[ωB97M-V//ωB97X-D3(BJ)] gaseous RuCp(CO)⁻, anion of: carbonyl(cyclopentadienyl)ruthenium: ground-state 2S + 1 value = 3
[HSE] 4H-silicon carbide, O–O defect pair (O(C)–O(C)), lowest-energy configuration for each charge state (remark: not checked against measurements): ΔE^f (q = 0, hydrostatic, ΔV/V_0 = -1.5%) = 60 meV, ΔE^f (q = 0, hydrostatic, ΔV/V_0 = +1.5%) = -67 meV, ΔE_form (-2% biaxial strain, (001) plane, q = 0) = 85 meV, ΔE_form (+2% biaxial strain, (001) plane, q = 0) = -182 meV, change in defect formation energy at -1% strain under uniaxial stress along [100] for charge state 0, most favorable orientation = -81 meV, change in defect formation energy at +1% strain under uniaxial stress along [100] for charge state 0, most favorable orientation = -163 meV
[LAK + Landauer transport] Σ5 (310)[001] symmetric tilt GB in CsCl-type RuAl with Cl on Al sites, solute coverage 1.18 atoms/nm² (remark: the same calculation in r2SCAN missed its lab check on pure metals' clean boundaries): excess specific resistance relative to the clean boundary = 0.050 fΩ m², ASR (area-specific resistance) = 2.61 fΩ m², ⟨R⟩, average electron reflection probability = 77.3 %, ballistic Landauer conductance per unit area = 0.2962 ×10¹⁵ S/m²
[RPA@PBEsol//r²SCAN+rVV10] rearranged form of amorphous SiO2 with OH, after adsorbing 5.5 HCl per nm², reaction HCl(g) → HCl(surface, split or whole), 1.45 nm² cell (remark: not checked against measurements; a rebuilt layer, which a real surface needn't reach; one patch of a glass that a learned potential made): mean energy of reaction for building up this coverage from zero = -0.26 eV
[RPBE//rev-vdW-DF2] surface reaction CH3N(CH3)CH2CN(CH)CH3_ads → CH3N(CH2)CH2CN(CH)CH3_ads + H_ads on CoAl(110), Al/Co termination: E_a from the adsorbed reactant = 0.86 eV
[PBE0-D3(BJ)//ωB97X-D3(BJ)] gas-phase DEA channel ZrCl3(NSi2H6) + e⁻ → ZrCl3⁻ + NSi2H6 (remark: not checked against measurements; a ground state's spin is unsure): thermodynamic threshold (T = 0 K) = 3.25 eV
[LDA] polar orthorhombic ZrO2 (space group 29) with cation-site Mn at 9.38% and compensating O vacancies on 4.69% of the O sublattice, no applied stress, random alloy modelled by one Zr29Mn3O61 SQS, single-domain, axis convention: 1 the longest axis, 3 parallel to P on the fluorite-referenced branch (remark: not checked against measurements; a more distorted form of the stress-free polar phase is lower): stiffness tensor element c11 = 307 GPa, stiffness tensor element c22 = 366 GPa, stiffness tensor element c33 = 349 GPa, stiffness tensor element c23 = 128 GPa, stiffness tensor element c13 = 104 GPa, stiffness tensor element c12 = 137 GPa
[RPBE//rev-vdW-DF2] surface decomposition of CH3N* to CH3* + N* on the Si termination of CoSi2(111) (remark: the surface itself rearranges): E_a from the adsorbed reactant = 2.45 eV
[optB88-vdW//rev-vdW-DF2] IrSi (iridium monosilicide) (Pnma, No. 62), (0 1 0)-oriented surface, axes: 5.6 × 3.3 × 6.3 Å (remark: not checked against measurements): work function = 5.11 eV; vs expt.: IrSi (Pnma): work function 5.08 eV (photoemission in UHV)
[PBE0-D3(BJ)//ωB97X-D3(BJ)] CH2I⁺ + CF3 + 2e⁻ fragmentation channel of gas-phase CF3CH2I under electron impact, parent molecule: 1,1,1-trifluoro-2-iodoethane: thermodynamic threshold (T = 0 K) = 12.39 eV
[r²SCAN] amorphous In-Ga-Zn oxide (In:Ga:Zn = 3:1:1), O atom (bonded to 2 In and 1 Ga at 1.86 to 2.20 Å), defect-free, quenched sample 2 (remark: such values missed their lab check; a learned potential made the glass): ¹⁷O quadrupolar coupling constant C_Q = 4.98 MHz, electric-field-gradient (EFG) asymmetry η = 0.87
[ωB97X-D3(BJ)] gaseous BCl3(NHMe2), name: trichloro(dimethylamine)boron: charge on the B atom from Hirshfeld population analysis (HPA) = 0.08 e, partial charge per Cl atom (Hirshfeld) = -0.16 e, Hirshfeld charge on the dimethylamine ligand = 0.40 e
[r²SCAN on r²SCAN+rVV10 geometries] hydroxylated wurtzite ZnO(0001) (5.6 bridging OH/nm²), surface O atom (bonded to 3 Zn, and to Zn of the adsorbate; level with the adsorbate-free surface's top heavy atom) beside the adsorbed product of the step O-H* + ZnEt2 → O-ZnEt* + C2H6, adsorption density 0.92 nm⁻² (remark: the slab has an unscreened polarization field; the product may have lower forms): Q_Bader of O (ground state) = -1.25 e, atoms-in-molecules (AIM) charge on O with the core vacancy present and its charge counted = -0.80 e
[LAK + Boltzmann transport with a constant relaxation time] Pd5InAs (P4/mmm, No. 123), DFT-r2SCAN optimised crystal structure (remark: the same calculation in r2SCAN missed its lab check on Hall coefficients for a constant mean free path; a component's sign depends on the scattering that is assumed): weak-field ordinary Hall coefficient at 295 K with the magnetic field along the a axis = 2.49 ×10⁻¹⁰ m³/C, ordinary Hall coefficient R_0 in the low-field limit (T = 295 K, H ∥ c, negative for electrons) = 4.11 ×10⁻¹⁰ m³/C, low-field ordinary Hall constant at 295 K, averaged over field directions (positive if hole-like) = 3.03 ×10⁻¹⁰ m³/C
[LAK on r²SCAN geometries] amorphous In-Ga-Zn oxide (In:Ga:Zn = 1:3:2), Ga atom (bonded to 4 O at 1.81 to 1.93 Å), defect-free, quenched sample 4 (remark: such values missed their lab check; a learned potential made the glass; the sign means little, as η is near 1): ⁷¹Ga quadrupole coupling C_Q (eQV_zz/h) = 16.7 MHz
[a collision-limit estimate on PBE0-D3(BJ)] gas-phase reaction W(CO)5(thf) → W(CO)5 + THF, thf: tetrahydrofuran (remark: not checked against measurements): upper-bound log10 k(p→∞) at 200 °C, with k in s⁻¹ = 5.6, upper-bound log10 k(p→∞) at 300 °C, with k in s⁻¹ = 7.9, upper-bound log10 k(p→∞) at 400 °C, with k in s⁻¹ = 9.5